Simulation summary

crystal; symmetry; case; theory; remark; result; experiment
rock-salt rubidium chloride(001); -; 10.0 Å thick; HSE06@PBE; -; computed band gap 5.99 eV; bulk RbCl (Fm-3m): band gap = 8.3 eV
rock-salt lithium chloride(001); #225; 10.2 Å thick; LDA; -; electron affinity 1.61 eV; -
vanadium aluminum carbide MAX phase; -; -; TPSS; -; density of states N(E) averaged over approximately E_F ± 0.4 eV 0.540 states/eV per atom; -
tetragonal strontium hafnate(100); -; 11.6 Å thick; GGA-PBE; -; surface energy σ 1.16 J/m2; -
CdHgPbS5Sn2; #107; -; GGA-PBEsol; -; computed band gap 0.00 eV; -
MoTa2W2; #42; -; GGA-PBEsol; -; "a-axis lattice constant 3.176 angstrom; lattice parameter b 4.563 angstrom; c-axis lattice parameter 22.53 angstrom; mass per unit volume 16.79 g/cm3; mean nearest-neighbour (NN) spacing 2.722 angstrom; minimum nearest-neighbour distance 2.690 angstrom"; -
Ru2PAs; Pmn21; -; GGA-PBEsol; -; "density of states N(E) averaged over approximately E_F ± 0.2 eV 0.581 states/eV per atom; G_H 73.28 GPa; VRH Young's modulus 197.7 GPa"; -
cotunnite-type CaH2; Pnma; neutral H vacancy (11-fold site), 24-atom cell; GGA-PBEsol; doubtful; "net spin magnetic moment per cell 1 μB; highest spin moment of any atom 0.048 μB"; -
ScInN2; R-3m; (10-10) surface, 3.8 Å film; LDA; doubtful: it includes the strain energy of another functional's geometry; surface energy σ 2.04 J/m2; -
Bi4LaLi6Y; #10; neutral Y on the Li site (Y_Li) (site 3 of 4), supercell size: 24 atoms; GGA-PBE; -; "average outward movement of the atoms coordinating the defect site 0.054 angstrom; maximum displacement of a host atom from its unrelaxed position 0.195 angstrom"; -
germanium; #164; neutral single vacancy (V_Ge), supercell size: 36 atoms, reference: pure elements; Tersoff (force field); -; ΔE_f 3.61 eV; Ge (Fd-3m): vacancy formation energy = 192.9 kJ/mol
AgAl(11-20); #166; 8.8 Å thick; PBE+D3(BJ); -; density of states N(E) averaged over approximately E_F ± 0.2 eV 0.400 states/eV per atom; -
zinc-blende gallium antimonide; #216; -; MACE-MPA-0 (machine-learned potential); -; "G_H 25.32 GPa; VRH Young's modulus 64.81 GPa; elastic stiffness c11 69.12 GPa; elastic stiffness c12 39.08 GPa; elastic stiffness c44 35.92 GPa; Hill-averaged Poisson ratio 0.280"; shear modulus = 34.2 GPa (isotropic average of measured elastic constants), Young's modulus = 88 GPa (zincblende, isotropic polycrystal average), C11 = 90.89 GPa (zinc blende), C12 = 40.3 GPa (cubic), C44 = 43.16 GPa (298 K, ultrasonic wave velocities), Poisson's ratio = 0.248 (isotropic average of measured elastic constants)
CNb2S MAX phase; #194; -; GGA-PBE; -; density of states N(E) averaged over approximately E_F ± 0.2 eV 0.415 states/eV per atom; -
hcp Pb; P63/mmc; (0001) surface, 17.5 Å film; r²SCAN; -; density of states N(E) averaged over approximately E_F ± 0.2 eV 0.493 states/eV per atom; -
indium(110); #225; 8.5 Å thick; BLYP; -; work function 3.15 eV; In (I4/mmm): work function = 4.09 eV (polycrystal, photoelectric effect)
C2SiTa; #156; Ga at the Si position (Ga_Si) (site 3 of 3), substituted fraction x = 1/9; PET-MAD-S 1.6 (machine-learned potential); -; substitutional energy 0.77 eV; -
ordered GaTe0.5Se0.5; #156; -; PET-OMat-S+D3(BJ) (machine-learned potential); -; "elastic stiffness c44 10.28 GPa; Hill-averaged Poisson ratio 0.248"; -
HfSe4V; #10; two-dimensional crystal, 2-layer stack; PBE+D3(BJ); -; work function 5.37 eV; -
GeN8Si2Sn3; #6; neutral Sn on the Si site (Sn_Si) (site 1 of 2), supercell size: 28 atoms, reference: pure elements; revPBE+D3(BJ); doubtful: it includes the strain energy of another functional's geometry; ΔE_f 3.28 eV; -
ordered As2Se0.5S2.5; -; two-dimensional crystal; revTPSS; -; electron affinity 3.66 eV; -
In2NP; #160; neutral missing N atom (V_N), supercell size: 28 atoms; GGA-PBE; -; density of states N(E) averaged over approximately E_F ± 0.4 eV 0.194 states/eV per atom; -
rock-salt scandium nitride(001); #225; 15.7 Å thick; AM05; doubtful: it includes the strain energy of another functional's geometry; surface energy σ 1.24 J/m2; -
CGeSi2; #8; neutral missing Ge atom (V_Ge) (site 2 of 3), supercell size: 36 atoms; GGA-PBEsol; -; density of states N(E) averaged over approximately E_F ± 0.4 eV 0.173 states/eV per atom; -
GeN4Si2; #6; -; GGA-PBE; -; "a-axis lattice constant 7.790 angstrom; lattice parameter b 2.987 angstrom; c-axis lattice parameter 7.819 angstrom; β (conventional cell) 119.7 deg"; -
AgCu3I4; #215; -; GGA-PBEsol; doubtful; "mean clamped-ion dielectric constant 6.455; directionally averaged long-wavelength refractive index 2.541"; -
FeB-type TiSi; Pnma; (001) surface, 10.0 Å film; PET-OMat-S (machine-learned potential); -; surface energy σ 2.31 J/m2; -
IrO4Rh; #65; -; revPBE; -; density of states N(E) averaged over approximately E_F ± 0.4 eV 0.516 states/eV per atom; -
Cu4ScY3; #229; neutral missing Sc atom (V_Sc), supercell size: 32 atoms, reference: pure elements; r²SCAN; -; ΔE_f 1.99 eV; -
CLi2Se3; #193; -; LAK; -; density of states N(E) averaged over approximately E_F ± 0.4 eV 0.097 states/eV per atom; -
GeSeS; Ima2; -; PBE+D3(BJ); -; average distance from S to its 2 nearest neighbors 2.254 angstrom; -
AuMg3; -; (0001)-oriented slab, ≈8-Å-thick layer; GGA-PBEsol; -; density of states N(E) averaged over approximately E_F ± 0.2 eV 0.380 states/eV per atom; -